DFT results

LaYTe3 in P3m1 | GW (G₀W₀@PBE) | theoretical band-gap energy 1.30 eV
Mo$_{4}$STe$_{7}$ in No. 6, +2.4% shear strain between [100] and [001] | PBE0@PBE | theoretical band-gap energy 1.61 eV
CoZnO$_{2}$ (cobalt zinc oxide) in No. 156, spins alternating (10-10) planes | PBEsol | theoretical band-gap energy 0.00 eV
tetragonal SrTiO$_{3}$ in No. 140, +1% uniaxial strain along [001] | HSE06+D3(BJ)-ATM | theoretical band-gap energy 3.48 eV; vs measured: unstrained SrTiO3 (perovskite, I4/mcm): band gap = 3.22 eV (single crystal, 8 K, photoluminescence)
Sn$_{5}$MgO$_{6}$ (tin magnesium oxide) in No. 99, +1.6% biaxial strain in the (001) plane | PBE+D3(BJ) | theoretical band-gap energy 0.69 eV
HfSiO4 in F-43m, on the lattice of GeSiO4 | PBE0@PBE | theoretical band-gap energy 7.35 eV; vs measured: unstrained HfSiO4 (amorphous): band gap = 6.0 eV
2H-AlN | GW (G₀W₀@PBE) | theoretical band-gap energy 5.76 eV; vs measured: band gap = 6.0 eV (wurtzite, 300 K)
Sc$_{2}$CS in No. 156, -1.5% biaxial strain in the (0001) plane | r2SCAN | theoretical band-gap energy 1.44 eV
intermetallic Mo$_{2}$Rh$_{3}$ in No. 164 | LDA | theoretical band-gap energy 0.00 eV
K$_{2}$TaNbO$_{6}$ (potassium tantalum niobium oxide) in No. 225, -1.6% biaxial strain in the (001) plane | PBE | theoretical band-gap energy 1.82 eV; vs measured: unstrained KTa0.5Nb0.5O3 (alloy): band gap = 3.6 eV
AlB$_{5}$P$_{6}$ in No. 8 | HSE06@PBE | theoretical band-gap energy 1.74 eV
SbAlSe2Te in R3m, on the lattice of SbScSe2Te | LDA | theoretical band-gap energy 0.34 eV
GeSi$_{2}$O$_{6}$ in No. 21 | HSE06@PBE | theoretical band-gap energy 6.20 eV
M'-YTaO4 in P2/c, -0.5% biaxial strain in the (100) plane | AM05 | theoretical band-gap energy 3.97 eV; vs measured: YTaO4 (P2/c): optical gap = 5.1 eV (at an unstated temperature, from absorption and luminescence, on a powder)
In5P4As in R3m, +3% biaxial strain in the (0001) plane, other dimensions held | PBE (remark: doubtful: the gap is so narrow that the bands may be crossed or inverted) | theoretical band-gap energy 0.03 eV
Mg$_{2}$Zn$_{3}$O$_{5}$ (magnesium zinc oxide) in No. 44, +1.5% biaxial strain in the (010) plane | mBJ | theoretical band-gap energy 3.19 eV; vs measured: Zn0.6Mg0.4O (alloy, wurtzite, P63mc): optical gap = 4.35 eV (film, 298 K, direct-gap plot, excitonic edge, barrier layer, optical transmittance)